Simulation summary

PBE+D3(BJ) run on AlB2N3 (No. 119), under biaxial strain of +1.6% in the (001) plane finished: harmonic mean of the directional hole effective masses = 0.829 m_e
LDA (VWN) run on AlB2-type MgB2, -1.5% [11-20] uniaxial strain finished: D(E) averaged from about 0.2 eV below to about 0.2 eV above EF = 0.230 states/eV per atom, average Fermi velocity = 8.471 10⁵ m/s
r2SCAN run on rock salt ZrC (No. 225) finished: volume = 13.1 Å3/atom [experimental value: volume = 12.98 Å³/atom (298 K, diffraction)]
Tersoff (force field) run on wurtzite ZnO (P63mc), +3.6% biaxial strain in the (0001) plane finished: volume = 12.2 Å3/atom [experimental value: unstrained ZnO (P63mc): volume = 11.90 Å³/atom (293 K, diffraction)]
optB88-vdW run on BN (No. 187) (remark: doubtful: the k-points may have missed a band edge, or a crossing of bands) finished: electron band mass = 0.81 m_e
PBE+D3(BJ) run on beta-Sn (I41/amd), +1.6% biaxial strain in the (001) plane finished: D(E) averaged from about 0.2 eV below to about 0.2 eV above EF = 0.483 states/eV per atom, average Fermi velocity = 12.89 10⁵ m/s, direction-averaged Drude plasma frequency = 9.082 eV, in-plane Drude plasma frequency = 9.357 eV, intraband plasma frequency ωp (E ∥ c) = 8.506 eV, orientationally averaged ρλ figure of merit = 8.281 10⁻¹⁶ Ω m²
revPBE run on KYS2 (No. 166), at 4 GPa finished: volume = 24.9 Å3/atom [experimental value: KYS2 (R-3m) at ambient pressure: volume = 25.54 Å³/atom (293 K, diffraction)]
PBEsol run on NaLi2Rh3O6 (C2/m) finished: bulk modulus B0 = 129 GPa
HSE06+D3(BJ) run on antifluorite Na2Se, +1.5% [001] uniaxial strain finished: calculated minimum vertical band gap = 2.994 eV
PET-OMat-S (machine-learned potential) run on IrNi (No. 164) finished: volume = 13.0 Å3/atom
PBEsol run on Al3P2As (P3m1) (remark: without LO-TO splitting) finished: highest-frequency Γ mode without LO–TO splitting = 434 cm⁻¹
r2SCAN run on TiMoCo6 (P-6m2) (remark: without LO-TO splitting) finished: highest-frequency Γ mode without LO–TO splitting = 316 cm⁻¹
revPBE run on CsCl-type RuAl finished: D(E) averaged from about 0.4 eV below to about 0.4 eV above EF = 0.770 states/eV per atom
PBEsol run on HfNbC2 (No. 187) finished: density = 10.19 g/cm^3, mean distance to the closest neighbouring atom = 2.284 Å, unit-cell parameter a = 3.110 Å, length of lattice vector c = 5.745 Å, mean distance between the hafnium site and the 6 closest atoms = 2.332 Å
GW (G₀W₀@PBE) run on AlSb (No. 216) finished: calculated band gap = 1.64 eV [experimental value: band gap = 1.6 eV (zincblende, 0 K)]
PET-MAD-S 1.6 (machine-learned potential) run on VWCN (No. 160) (remark: without LO-TO splitting) finished: highest-frequency Γ mode without LO–TO splitting = 711 cm⁻¹
r2SCAN+SOC run on A15 V3Au finished: D(E) averaged from about 0.2 eV below to about 0.2 eV above EF = 1.624 states/eV per atom
PBE run on MgGeN2 (No. 160), under biaxial strain of -0.75% in the (0001) plane finished: volume = 12.3 Å3/atom
PBEsol run on AlB2-type ZrB2, +1% biaxial strain in (10-10), no Poisson relaxation finished: electron-phonon interaction constant lambda = 0.118, electron mean free path λ (300 K) = 47.36 nm
LDA run on elpasolite Cs2NaYCl6 finished: electron band mass = 1.49 m_e
PBE run on CoPtNiAl3 (No. 99), constrained to the IrPtNiAl3 lattice finished: D(E) averaged from about 0.2 eV below to about 0.2 eV above EF = 0.494 states/eV per atom, DOS spin polarization near EF = 10.22 %, highest spin moment of any atom = 0.406 μ_B
PBEsol run on InBN2 (No. 115) finished: calculated band gap = 0.77 eV
MACE-MPA-0 (machine-learned potential) run on ZrTi2TaN4 (P4mm) finished: lowest optical-branch frequency at the BZ center (negative for an imaginary mode) = 88.55 cm⁻¹
Stillinger-Weber (force field) run on zinc blende CdTe, -3% [001] uniaxial strain finished: strain energy per atom = 3.128 meV per atom, uniaxial stress (+ tensile, − compressive) = -0.952 GPa